Simulation summary

Ti$_3$Ta$_2$V$_4$C$_6$ (space group C2/m), point defect $\mathrm{Va_{C}}$ (q = 0), C-rich chemical potentials by r²SCAN -> formation enthalpy 2.39 eV
Cs2NaGdHF5 (space group P3m1) by an estimate of Ce³⁺'s light (r²SCAN+U ΔSCF and a learned potential's force constants, scaled to measurement) -> estimated photon energy of 5d → 4f emission from trivalent cerium 2.63 eV
Ag8Cd3InCmSn3Te12S4 (space group Pm) by HSE -> calculated bandgap 0.76 eV
stibiotantalite (TaSbO$_4$) by r²SCAN -> density ρ 7.49 g/cm^3, ΔE vs. competing phases -35 meV per atom, cohesive energy (E$_{coh}$) 6.07 eV/atom [experimental value: density = 7.53 g/cm³ (stibiotantalite)]
Cu$_{15}$Cd$_8$InSi$_8$Te$_8$S$_{24}$ (space group P1) by r²SCANh -> E$_f$ -0.54 eV/atom
Cs$_2$Ni$_3$PdTe$_4$ (space group C222) by r²SCAN (remark: the magnetic order is undecided) -> net magnetic moment μ 0.31 μB/atom
K2HgCd2Te4 (space group C2/c) by r²SCAN+rVV10 -> E$_f$ -0.73 eV/atom
Cr4GaB4 (space group Immm) by r²SCAN -> G-modulus 168 GPa, modulus of elasticity 405 GPa
BPH (space group Cm) by r²SCAN -> density ρ 2.09 g/cm^3, ΔE vs. competing phases 49 meV per atom, cohesive energy (E$_{coh}$) 4.26 eV/atom
rock-salt yttrium monoselenide (space group Fm$\bar{3}$m) by r²SCAN -> V/N 23.9 Å³/atom [experimental value: volume = 23.19 Å³/atom (diffraction)]
BeNb4S4 (space group I4/mcm), (110) surface by r²SCAN -> surface formation energy 0.01 J m-2
Na$_4$Li$_2$RhSb$_4$ (space group P4/mnc) by r²SCAN+rVV10 -> calculated bandgap 0.00 eV
Fe$_2$Co$_3$Al (space group P$\bar{3}$m1) by r²SCAN -> density ρ 7.66 g/cm^3, cohesive energy (E$_{coh}$) 4.86 eV/atom, DOS(E$_F$) 0.151 per eV per atom
BaMn$_3$Co$_8$Ge$_3$As$_2$ (space group P$\bar{4}$m2) by r²SCAN -> surface energy of the most stable facet and termination 0.67 J m-2, work function Φ for the most stable facet and termination 1.24 eV
W$_7$ReSi$_4$ (space group P4mm) by r²SCAN -> density ρ 15.09 g/cm^3, ΔE vs. competing phases 21 meV per atom, cohesive energy (E$_{coh}$) 7.00 eV/atom, DOS(E$_F$) 0.22 per eV per atom
Y$_2$Mg$_7$ (space group R3m) by r²SCAN -> density ρ 2.51 g/cm^3, ΔE vs. competing phases 91 meV per atom, DOS(E$_F$) 0.76 per eV per atom
CaZr$_{35}$ (space group P$\bar{6}$m2) by r²SCAN -> G-modulus 42 GPa, modulus of elasticity 108 GPa
Bi2Si2O7 (space group Aea2) by r²SCAN -> bulk elastic modulus 81 GPa
H6Si2C2O3 (space group P321) by r²SCAN+rVV10 -> density ρ 1.36 g/cm^3, ΔE vs. competing phases 33 meV per atom, cohesive energy (E$_{coh}$) 4.86 eV/atom
Sc$_3$Hf$_6$Co$_8$ (space group P4/m) by r²SCAN -> V/N 16.2 Å³/atom
Mg$_2$ZnO$_3$ (space group C2/m) by evGW0 from r²SCAN -> E$_g$^dir (evGW₀) 6.75 eV
Ni16CoSi7O32 (space group Cm) by r²SCAN+U -> V/N 10.1 Å³/atom
(12$\bar{3}$2)-oriented Li$_7$Hf$_{14}$N$_{18}$ surface (space group P$\bar{3}$) by r²SCAN -> CO adsorption energy using the regularized-restored SCAN (r²SCAN) functional -4.08 eV
(103)-oriented TiTaMo surface (space group I4mm) by r²SCAN -> surface formation energy 2.42 J m-2